Simulation summary

Q: What does r2SCAN give for KCuVN2 [P-4m2] (-1% biaxial strain in the (001) plane) (remark: doubtful)?
A: The spin polarisation near the Fermi level is 91.26 % and the largest spin moment on one atom is 1.103 μB.

Q: What does LAK give for Co9 La1 Mg2 [R-3m] (remark: doubtful)?
A: The spin polarisation near the Fermi level is -61.23 % and the largest spin moment on one atom is 1.827 μB.

Q: What does LDA give for Fe2CoNi [P4/mmm] (remark: doubtful)?
A: The spin polarisation near the Fermi level is 24.28 %.

Task: estimate the PBEsol result for Fe3Ge [Pm-3m] (remark: doubtful).
Answer: spin polarisation near the Fermi level -64.57 %

Q: What does PBEsol give for Ag6MnO4 [P63mc]?
A: The spin polarisation near the Fermi level is 0.54 % and the largest spin moment on one atom is 1.340 μB.

Task: estimate the PBE result for Cu1 Ge2 O6 Zn1 [R3].
Answer: spin polarisation near the Fermi level -99.95 %

Q: What does PBEsol give for FeMnPtNi [P2/m] (remark: not the ground state; doubtful)?
A: The spin polarisation near the Fermi level is 6.85 %.

Task: estimate the PBEsol result for Nb1 O8 Ti3 [R-3m] (at 2.5 GPa) (remark: doubtful).
Answer: spin polarisation near the Fermi level 54.68 %

Task: estimate the rVV10 result for VSiC2 [P-4m2] (remark: doubtful).
Answer: spin polarisation near the Fermi level 21.47 %

Q: What does LDA give for VMn3O8 [R-3m] (+2.25% uniaxial strain along [11-20]) (remark: doubtful: the average over energy may be far from the value at the Fermi level itself, and can even change the other way)?
A: The spin polarisation near the Fermi level is 11.10 %.

Q: What does SCAN give for cubic SrVO3 [Pm-3m] (remark: doubtful)?
A: The spin polarisation near the Fermi level is 97.61 % and the largest spin moment on one atom is 1.031 μB.

As measured, Co0.5Pd0.5 (alloy, Fm-3m) has an ordered moment of 1.97 μB (for Co, magnetic diffuse neutron scattering).
Task: estimate the PBE result for Co1 Pd1 [Pm-3m].
Answer: spin polarisation near the Fermi level -88.16 % and largest spin moment on one atom 1.995 μB

Q: What does PBE give for Cu1 Ni2 O3 [P-3m1] (remark: doubtful)?
A: The spin polarisation near the Fermi level is 84.56 %.

Q: What does PBE give for Fe1 Ni1 O6 Sr2 [P4/mmm] (+2.25% shear strain between [001] and [100]) (remark: doubtful)?
A: The spin polarisation near the Fermi level is -40.85 %.

Task: estimate the PBEsol result for ZrVN2 [P4/mmm] (remark: doubtful).
Answer: spin polarisation near the Fermi level 25.59 % and largest spin moment on one atom 0.520 μB

Q: What does r2SCAN give for Mo1 N2 O2 Sc2 [P-6m2] (at 2.5 GPa) (remark: doubtful)?
A: The spin polarisation near the Fermi level is -44.88 %.

Task: estimate the PBEsol result for Mn5Si3 [P63/mcm] (on the lattice of Nb5Si3).
Answer: spin polarisation near the Fermi level -27.06 % and largest spin moment on one atom 3.091 μB

Q: What does revPBE give for As2 Ba2 Mn3 O2 [I-4m2] (-3% uniaxial strain along [110], other dimensions held) (remark: doubtful)?
A: The spin polarisation near the Fermi level is -47.53 %.

Task: estimate the r2SCAN result for Ba2 O6 Ru1 Ti1 [Fm-3m] (started as I4/m) (remark: doubtful).
Answer: spin polarisation near the Fermi level -100 % and largest spin moment on one atom 1.143 μB

Task: estimate the PBEsol result for a nanosheet of S2 V1 (+1.2% biaxial strain in its plane).
Answer: spin polarisation near the Fermi level 0.88 %, energy relative to the unstrained cell 2.575 meV/atom and mean in-plane stress, positive in tension 1.312 N/m

Q: What does LDA give for W3VS8 [P-6m2] (-0.75% biaxial strain in the (0001) plane) (remark: doubtful: the run may have ended in a false, metastable or unconverged electronic or spin state)?
A: The spin polarisation near the Fermi level is -2.42 % and the largest spin moment on one atom is 0.116 μB.

Q: What does r2SCAN give for MnFePt6 [Fm-3m] (remark: not the ground state; doubtful)?
A: The spin polarisation near the Fermi level is -1.36 %.

Task: estimate the LDA result for Co1 Ru3 [Cmmm].
Answer: spin polarisation near the Fermi level -14.44 %

Q: What does PBE give for C1 Hf1 N1 V1 [P4/mmm] (+2% biaxial strain in the (001) plane) (remark: doubtful)?
A: The spin polarisation near the Fermi level is 29.66 %, the largest spin moment on one atom is 0.473 μB and the energy relative to the unstrained cell is 14.33 meV/atom.